DFT results

Formula; Space group; System; experiment; Method; Remark; Result
Zn₅Cd₂S₅Se₂; No. 160; -; -; r2SCAN; -; calculated minimum vertical band gap 1.824 eV
beta-stannous sulfide; -; +2% biaxial strain in (010), no Poisson relaxation; unstrained SnS (orthorhombic, Pnma): smallest direct gap 1.3 eV (bulk); mBJ; -; calculated minimum vertical band gap 1.324 eV
TiSe3; Cmcm; +2.4% biaxial strain in the (010) plane; -; r2SCAN; doubtful: the gap is so narrow that the bands may be crossed or inverted; calculated minimum vertical band gap 0.221 eV
Ba2TlPCl2; P-6m2; +3% biaxial strain in the (0001) plane; -; HSE06@PBE; -; calculated minimum vertical band gap 1.096 eV
IrSbTe; No. 14; -; -; HSE06; -; calculated minimum vertical band gap 1.034 eV
SiGeO₄; No. 82; -; -; HSE06; -; "calculated minimum vertical band gap 6.850 eV; modulus of rigidity (Hill average) 26.14 GPa; Hill-averaged Young's modulus 59.03 GPa; elastic modulus C11 75.44 GPa; elastic modulus C12 -24.11 GPa; elastic modulus C13 19.55 GPa"
LaKSe₂; No. 166; in the unit cell of KSmSe₂; -; HSE06; -; calculated minimum vertical band gap 3.230 eV
C₁₀H₇Sb₃; No. 2; -; -; HSE06+D3; -; calculated minimum vertical band gap 1.478 eV
C₂₀H₁₄N₂; No. 2; P = 2 GPa; -; LDA; -; calculated minimum vertical band gap 2.041 eV
Sn2PtSe6; P-3m1; -; -; HSE06; -; calculated minimum vertical band gap 1.652 eV
AlGa₄AsN₆; No. 146; -; -; LDA; -; calculated minimum vertical band gap 1.551 eV
XeC2O4F2; C2/m; -1.5% biaxial strain in the (100) plane; -; HSE06+D3(BJ); -; "calculated minimum vertical band gap 5.544 eV; mean in-plane stress σ∥ (positive = tensile) -0.151 GPa"
Ga₂Tl₂SeTe₃; No. 42; -; -; optB88-vdW; -; calculated minimum vertical band gap 0.337 eV
Si₃Ge₅; No. 160; -1.5% equibiaxial strain in (0001); -; r2SCAN; -; calculated minimum vertical band gap 1.045 eV
Ga₄TeSeS₂; -; free-standing 2D crystal, uniaxially strained by -1.5% along a shortest lattice vector; -; HSE06+D3(BJ); -; calculated minimum vertical band gap 2.354 eV
CuAuAl2Se4; I-4; at 2 GPa; -; GW (G0W0@r²SCAN); -; calculated minimum vertical band gap 1.634 eV
Co₂Nb₂SiGe; No. 115; uniaxially strained by +2.4% along [001], zero transverse strain; -; HSE06; -; "calculated minimum vertical band gap 1.896 eV; hole effective mass (harmonic mean over directions) 0.584 m_0; E_strain 9.035 meV/atom; uniaxial stress (tension positive) 8.237 GPa"
lapieite (NiCuSbS₃); -; +1% equibiaxial strain in (001); -; HSE06; -; calculated minimum vertical band gap 1.452 eV
KCsGe₂Sb₂; No. 156; in the unit cell of CsKGe₂As₂; -; LDA; -; calculated minimum vertical band gap 0.711 eV
Sb₂SSe₂; No. 12; P = 0.5 GPa; Sb2SSe2 (alloy, Pnma): band gap 1.25 eV (nanostructure, optical absorption); LDA; -; calculated minimum vertical band gap 0.597 eV
CdSe (cadmium(II) selenide); No. 166; -; "CdSe (P63mc): hole mass 0.6 m_e; CdSe (hexagonal, P63mc): band gap 1.74 eV"; HSE06+D3; -; "calculated minimum vertical band gap 1.681 eV; hole effective mass (harmonic mean over directions) 0.612 m_0"
C₇H₈N₄Te; No. 4; -3% biaxial strain in (010), no Poisson relaxation; -; HSE06+D3; -; calculated minimum vertical band gap 2.397 eV
WSe2; P-6m2; at 0.5 GPa; WSe2 (P63/mmc): smallest direct gap 1.69 eV (as the energy of the A exciton, extrapolated to 0 K, by reflectance contrast spectroscopy, on a flake 20 nm thick); GFN1-xTB (tight binding); -; calculated minimum vertical band gap 2.015 eV
HfSnPt2S8; P2/m; -; -; r²SCANh; -; calculated minimum vertical band gap 1.716 eV